Nd3Ru4Ge13 in Pm-3n, cubic, compare: mixture; PBEsol against the same mixture relaxed again; energy in PBEsol above the mixture of its competing phases 33 meV per atom
Cs3BiS4 in Pnma, orthorhombic; DFT-r2SCAN; formation energy -0.96 eV per atom
Cs2HfO3 in Cmce, orthorhombic; DFT-r2SCAN; density 5.53 g/cm³; energy above competing phases 77 meV/atom; cohesive energy 5.33 eV/atom
Mn4FeCr7N12 in P4mm, tetragonal; DFT-r2SCAN; largest atomic moment 3.34 μB; magnetisation 0.00 T; size of the spin polarisation at Fermi level 0.00 %; lead of parallel spins over the best other order -133 meV per magnetic atom
Cu6TiSi2S9 in Imm2, orthorhombic; DFT-r2SCAN; formation energy -0.67 eV per atom
PaHf2O2N3 in Cmcm, orthorhombic; DFT-HSE06; volume 15.0 Å³ per atom
Bi12Hf9Te16 in P-3, trigonal; r2SCAN+rVV10; density 8.47 g/cm³; energy above competing phases 35 meV/atom; cohesive energy 4.15 eV/atom; states at Fermi level 0.25 per eV per atom
Mo3N2 (0001) surface in P63/mmc, hexagonal; DFT-r2SCAN; surface energy 2.48 J/m²
Mn3Fe3OsN7 (14-50) surface in R3, rhombohedral, slab: large; DFT-r2SCAN; adsorption energy of N by r2SCAN 1.33 eV; adsorption energy of O by r2SCAN 0.93 eV; adsorption energy of N less that of O by r2SCAN 0.40 eV
Sm2Ti2O7 in Fd-3m, cubic; DFT-r2SCAN; density 6.31 g/cm³; energy above competing phases 27 meV/atom
Y4Zr5W2C8 in C2/m, monoclinic; DFT-r2SCAN; shear modulus 93 GPa; Young's modulus 230 GPa
monoclinic WO2 (11-2) surface; r2SCAN+U; surface energy 1.56 J/m²
TbY3Au2As4 in P63/mmc; DFT-r2SCAN; volume 23.0 Å³ per atom
La4RhSn4 in C2/m; DFT-r2SCAN; shear modulus 27 GPa; Young's modulus 72 GPa
Sr2YNbO6 in P21/c; DFT-PBEsol; volume 13.9 Å³ per atom; vs experiment: volume = 14.05 Å³/atom (293 K, diffraction)
Pd2CuAl in I4/mmm, tetragonal; RPA on RPBE's orbitals, for r2SCAN's lowest face; surface energy by the RPA 1.82 J/m²
WTeO6 in R-3, rhombohedral; DFT-HSE06; formation energy -1.42 eV per atom
rocksalt MnN; DFT-r2SCAN; largest atomic moment 3.30 μB; magnetisation 0.00 T; size of the spin polarisation at Fermi level 0.00 %; lead of parallel spins over the best other order -121 meV per magnetic atom; vs experiment: MnN (theta-MnN, tetragonally distorted NaCl type, I4/mmm): ordered moment = 3.3 μB (for Mn, 300 K, neutron powder diffraction)
ZnPo in F-43m, cubic; r2SCAN+rVV10; magnetic moment 0.00 μB per atom
chalcopyrite CuAlS2 (101) surface in I-42d, tetragonal; DFT-r2SCAN; surface energy 0.63 J/m²
Pt2NiAl in P4/mmm; DFT-r2SCAN; shear modulus 107 GPa; Young's modulus 279 GPa
ScNb2C3 in P-3m1, trigonal; DFT-r2SCAN; bulk modulus 258 GPa
Ag2Hg2SiSe3S2 in C2; G0W0 with spin-orbit coupling; computed band gap 1.22 eV
Cs4Li4Cu2Ga2Se5S3 in C2, monoclinic, neutral gallium vacancy (V_Ga); DFT-r2SCAN; change of the net moment by a vacancy 3 μB